## Ga2SeS (space group P3m1)
PBE+D3(BJ) results
average volume per atom: 22.9 Å3/atom

## AgPb (space group Pm-3m, no. 221)
PET-OMat-S (machine-learned potential) results
average volume per atom: 24.5 Å3/atom

## SnSSe (space group P21/m)
MACE-MPA-0+D3(BJ) (machine-learned potential) results
average volume per atom: 23.8 Å3/atom

## Nb$_2$O$_5$ (space group Pmmn, no. 59)
DFT (PBE) results
average volume per atom: 14.5 Å3/atom
lab value: Nb2O5 (C2/c): volume 11.91 Å³/atom (diffraction)

## C$_5$Hf$_2$NbTi$_2$ (space group Imm2, no. 44)
DFT (r2SCAN) results
average volume per atom: 11.3 Å3/atom

## ordered Zn0.5Cd0.5S0.25Se0.25Te0.5 (space group Pmm2)
DFT (PBEsol) results
average volume per atom: 26.9 Å3/atom

## WCo3 (space group Pmmm)
MACE-MPA-0 (machine-learned potential) results
average volume per atom: 11.9 Å3/atom
lab value: WCo3 (P63/mmc): volume 11.69 Å³/atom (diffraction)

## HfO$_9$Pb$_3$SnZr (space group Pm, no. 6)
DFT (r2SCAN) results
average volume per atom: 14.2 Å3/atom

## Bi$_3$SbTe$_6$ (space group Pm, no. 6)
PET-MAD-S 1.6+D3(BJ) (machine-learned potential) results
average volume per atom: 34.5 Å3/atom

## As$_2$In$_2$Sr (space group P6$_3$/mmc, no. 194)
DFT (PBE) results
average volume per atom: 29.4 Å3/atom

## Mg3AlSi8 (space group R-3m)
DFT (r2SCAN) results
average volume per atom: 18.7 Å3/atom

## MgSe$_2$Sn (space group P4/mmm, no. 123)
MACE-MPA-0 (machine-learned potential) results
average volume per atom: 24.7 Å3/atom

## In$_2$PSb (space group P-4m2, no. 115)
DFT (PBEsol) results
average volume per atom: 29.8 Å3/atom

## AlGaSb$_2$ (space group P-4m2, no. 115)
PET-MAD-S 1.6 (machine-learned potential) results
average volume per atom: 29.2 Å3/atom

## Cs$_4$F$_5$Rb (space group C2/m, no. 12)
PET-MAD-S 1.6 (machine-learned potential) results
average volume per atom: 26.2 Å3/atom

## C$_3$Nb$_2$Ta$_2$ (space group R3m, no. 160)
DFT (PBEsol) results
average volume per atom: 12.2 Å3/atom